Computed values

Mg(OH)2 on PtSSe | r²SCAN+rVV10 | interlayer binding energy 13.6 meV/Å^2 | interlayer distance d 2.44 Å | interface dipole Δ -0.251 eV
two-layer VS2Cl2 slab | r²SCAN+rVV10 (remark: this method failed a lab check: work of separation) | energy per unit area required to separate the layers 0.224 J m⁻²
ZnO/Mg0.375Cd0.25Zn0.375O heterojunction, strained to ZnO (0001) | HSE06 + SOC | conduction-band offset (second layer minus the first layer) -0.125 eV | calculated band gap Eg of the first layer 2.47 eV | calculated band gap Eg of the second layer 2.67 eV
Au(110) [Fm-3m] grown on CsAu(110) [Pm-3m] | r²SCAN+rVV10 | closest atomic contact across the interface 2.74 Å | interface dipole Δ 2.03 eV
Im-3m Mo(110) on Pbcn CaNb2O6(010) | r²SCAN+rVV10 (remark: this method failed a lab check: work of separation) | work per unit area to separate the interface into two free surfaces 1.85 J m⁻²
PtSi(101) [Pnma] grown on TaAs2(20-1) [C2/m] | r²SCAN+rVV10 | work per unit area to separate the interface into two free surfaces 2.23 J m⁻² | closest atomic contact across the interface 2.40 Å | Φ(film) − Φ(substrate) -0.0576 eV
CuAu(101) on MgGa2O4(001) (spinel structure) | r²SCAN+rVV10 with HSE06 band edges | ΦBn 2.22 eV
V(110) on Al-ended Ti2AlC(0001) (211 MAX structure) | r²SCAN+rVV10 | reversible work per unit area to separate the interface into two free surfaces 3.90 J m⁻² | interfacial work of adhesion (bounded above by 2γ of the metal) 3.90 J m⁻² | contact angle 70.4 ° | equilibrium interfacial distance d0 2.11 Å
R-3m RbNdO2(0001) on Fm-3m SrSe(100) | r²SCAN+rVV10 | work per unit area to separate the interface into two free surfaces 0.154 J m⁻² | closest atomic contact across the interface 3.89 Å | interface dipole Δ -0.166 eV
Pnma PdGe(111) on Cmc21 BaMgF4(010) | r²SCAN+rVV10 | closest atomic contact across the interface 2.36 Å | interface dipole Δ 0.350 eV
bilayer with CdPSe3 on top of GeSe | HSE06 with r²SCAN's spin-orbit shift | calculated band gap Eg of the bottom layer 1.82 eV | calculated band gap Eg of the top layer 2.37 eV
FeNi3(111) [Pm-3m] grown on MgTiO3(0001) [R-3] | r²SCAN+rVV10 (remark: this method failed a lab check: work of separation) | work per unit area to separate the interface into two free surfaces 0.984 J m⁻²
F-43m SiC(110) on I4/mmm Ba2PbO4(110), fit 2 | r²SCAN+rVV10 with HSE06 band edges | valence-band offset (film minus the substrate) 0.679 eV | conduction-band offset (film minus the substrate) 0.493 eV
SrGa2Si2O8 [No. 62] | r2SCAN | V/N 14.0 Å³ per atom [expt.: SrGa2Si2O8 (C2/c): volume = 13.97 Å³/atom (diffraction)]
CaHCl(001) [P4/nmm] grown on CuGaSe2(110) [I-42d] | r²SCAN+rVV10 | work per unit area to separate the interface into two free surfaces 0.240 J m⁻² | closest atomic contact across the interface 2.92 Å | interface dipole Δ -0.202 eV
CuAu(101)/TaN(10−10) (tungsten carbide structure) | r²SCAN+rVV10 | reversible work per unit area to separate the interface into two free surfaces 1.69 J m⁻² | interfacial work of adhesion (bounded above by 2γ of the metal) 1.69 J m⁻² | contact angle 78.6 ° | equilibrium interfacial distance d0 2.05 Å
MgCN2(11-20) [R-3m] grown on SiO2(10-10) [P3221], lattice match 2 | r²SCAN+rVV10 | work per unit area to separate the interface into two free surfaces 1.30 J m⁻² | closest atomic contact across the interface 1.72 Å | interface dipole Δ -2.04 eV
Si(111) [Fd-3m] grown on MgTiO3(0001) [R-3] | r²SCAN+rVV10 | closest atomic contact across the interface 1.65 Å
Ta2Si [No. 140] | r2SCAN | energy liberated by reaction with solid Al 0.88 eV per Al atom | first-step mass gain due to Al uptake 1.4 %
Fm-3m Al(110) on Pnma YScO3(100), fit 2 | r²SCAN+rVV10 | closest atomic contact across the interface 1.80 Å | interface dipole Δ 1.12 eV
MoTe2(001) [P21/m] grown on ZnRh2O4(111) [Fd-3m] | r²SCAN+rVV10 (remark: this method failed a lab check: work of separation) | work per unit area to separate the interface into two free surfaces 1.29 J m⁻²
CuGaS2(101) [I-42d] with a CsAgO(110) [I4/m] overlayer | r²SCAN+rVV10 with HSE06 band edges | valence-band offset (film minus the substrate) -0.352 eV | conduction-band offset (film minus the substrate) 0.197 eV
Cu(001) on ZrO2(101) (tetragonal zirconia structure) | r²SCAN+rVV10 (remark: this method failed a lab check: a work of adhesion's change between two substrates) | reversible work per unit area to separate the interface into two free surfaces 1.07 J m⁻² | interfacial work of adhesion (bounded above by 2γ of the metal) 1.07 J m⁻² | contact angle 118 ° [expt.: Cu on ZrO2: work of adhesion = 0.65 J/m² (liquid metal)]
TiGe2 on SiGe(001) | r²SCAN with HSE06 band edges | ΦBn 0.746 eV | ΦBp 0.288 eV
KNbO3/LaAlxSc1−xO3 (x = 0.25) heterojunction, strained to SrTiO3 (001) | a dielectric-dependent hybrid + SOC | valence-band offset (first layer minus the second layer) -0.121 eV | calculated band gap Eg of the first layer 2.98 eV | calculated band gap Eg of the second layer 6.29 eV
TaSe3(001) [P21/m] grown on BiInO3(010) [Pna21] | r²SCAN+rVV10 | closest atomic contact across the interface 1.89 Å | interface dipole Δ 1.59 eV
SiGe(110) [F-43m] with a CdSe(110) [F-43m] overlayer | r²SCAN+rVV10 with HSE06 band edges | valence-band offset (film minus the substrate) -1.30 eV | conduction-band offset (film minus the substrate) -0.919 eV
La3Pb [Pm-3m] | r2SCAN | V/N 32.9 Å³ per atom
MgO(100) [Fm-3m] with a RuSb2(101) [Pnnm] overlayer | r²SCAN+rVV10 with HSE06 band edges | valence-band offset (film minus the substrate) 3.16 eV | conduction-band offset (film minus the substrate) -3.01 eV
P63/mmc Zr(0001) on F-43m BN(111)B, fit 2 | r²SCAN+rVV10 | closest atomic contact across the interface 2.24 Å | interface dipole Δ -0.00167 eV
InAs/In0.375Al0.625As0.5625P0.4375 heterojunction, strained to InP (001) | HSE06 + SOC | conduction-band offset (second layer minus the first layer) 0.910 eV | valence-band offset (first layer minus the second layer) 0.518 eV | calculated band gap Eg of the first layer 0.319 eV | calculated band gap Eg of the second layer 1.75 eV
Si1−xGex (x = 0.9375)/Al0.5Ga0.5As0.5P0.4375Sb0.0625 heterojunction, strained to Ge (110) | HSE06 + SOC (remark: this method failed a lab check: barrier for electrons) | conduction-band offset (second layer minus the first layer) 0.214 eV